Simulation summary

Within PBEsol, Mo2BC [Cmcm] is found to have an atomic volume of 10.2 Å³/atom.
As measured, Co2C (Pnnm) has a volume of 9.38 Å³/atom (diffraction). Co2C [Pnnm] was studied in r²SCAN, where its atomic volume equals 9.0 Å³/atom.
PdPtS2 (palladium platinum sulfide) [Pmmm] was studied in r²SCAN, where its atomic volume equals 18.8 Å³/atom.
Within r²SCAN+rVV10, Li5Sr3Si4 (lithium strontium silicide) [P-6] is found to have an atomic volume of 23.8 Å³/atom.
PdSeS [Cc] was studied in r²SCAN+rVV10, where its atomic volume equals 19.1 Å³/atom.
Within r²SCAN, Cd2AuGaTe4 [I-42m] is found to have an atomic volume of 32.5 Å³/atom.
Within r²SCAN0, Rb3ReO5 (rubidium rhenium oxide) [P21/c] is found to have an atomic volume of 20.6 Å³/atom.
intermetallic ScRhAl2 [Cmcm] was studied in PBEsol, where its atomic volume equals 16.8 Å³/atom.
Experiment gives SiO2 (P3221) a volume of 12.54 Å³/atom (diffraction). Within r²SCAN, SiO2 [P61] is found to have an atomic volume of 15.0 Å³/atom.
In the lab, V2O5 (Pmmn) shows a volume of 12.65 Å³/atom (diffraction). Within r²SCAN+D4, V2O5 [Pnma] is found to have an atomic volume of 12.5 Å³/atom.
LiNbO3-type ZnTiO3 [R3c] was studied in r²SCAN+U, where its atomic volume equals 10.3 Å³/atom.
Within HSE06, MgCN2 [I-42d] is found to have an atomic volume of 7.5 Å³/atom.
Within rev-vdW-DF2, chalcopyrite LiInTe2 [I-42d] is found to have an atomic volume of 33.5 Å³/atom.
Within r²SCAN, NbSiB [Cmcm] is found to have an atomic volume of 11.8 Å³/atom.
Within r²SCAN+rVV10, LiGaTe2 (lithium gallium telluride) [Pna21] is found to have an atomic volume of 29.6 Å³/atom.
La6CuSb2 (lanthanum copper antimonide) [Imm2] (treated as non-magnetic) was studied in r²SCAN, where its atomic volume equals 31.2 Å³/atom.
Within r²SCAN+rVV10, HgCd2Zn2 [R-3m] is found to have an atomic volume of 18.9 Å³/atom.
Experimentally, BaSe3 (P-421m) has a volume of 28.15 Å³/atom (diffraction). BaSe3 [P-421m] was studied in r²SCAN+rVV10, where its atomic volume equals 28.2 Å³/atom.
Within r²SCAN+D4, Hf2AsSe2 [R-3m] is found to have an atomic volume of 23.1 Å³/atom.
Ca5Sb2Te2 [Cmce] was studied in r²SCAN+rVV10, where its atomic volume equals 31.1 Å³/atom.
In the lab, ZnS (P63mc) shows a volume of 19.81 Å³/atom (diffraction). Within HSE06, B1 ZnS is found to have an atomic volume of 16.4 Å³/atom.
Within r²SCAN, intermetallic Sc3Ru3RhSn [R-3m] is found to have an atomic volume of 16.2 Å³/atom.
Within PBEsol, La2ScO3 (lanthanum scandium oxide) [Immm] is found to have an atomic volume of 15.5 Å³/atom.
Cs2Zn2(SO4)3 [P213] was studied in HSE06, where its atomic volume equals 14.1 Å³/atom.
When GaS (P63/mmc) is measured, the volume is 21.57 Å³/atom (diffraction). beta-GaS [P63/mmc] was studied in HSE06+D3, where its atomic volume equals 20.9 Å³/atom.
Within r²SCAN, intermetallic WOs [Pmma] is found to have an atomic volume of 15.0 Å³/atom.
ScHf3C4 (scandium hafnium carbide) [Pm-3m] was studied in PBEsol, where its atomic volume equals 12.2 Å³/atom.
Within r²SCAN, Mg2Hf3TiCo2Ni4Sb6 [P3m1] is found to have an atomic volume of 18.2 Å³/atom.
Mg2AlNbO6 (magnesium aluminum niobium oxide) [R3] was studied in r²SCAN, where its atomic volume equals 10.2 Å³/atom.
As measured, In3S4 (Fd-3m) has a volume of 22.02 Å³/atom (diffraction). In3S4 (indium sulfide) [C2/m] was studied in r²SCAN, where its atomic volume equals 22.8 Å³/atom.
NaSc2AsS2 [R-3m] was studied in r²SCAN+rVV10, where its atomic volume equals 20.3 Å³/atom.
Within PBEsol, intermetallic TiTaRe2 [R-3m] is found to have an atomic volume of 15.4 Å³/atom.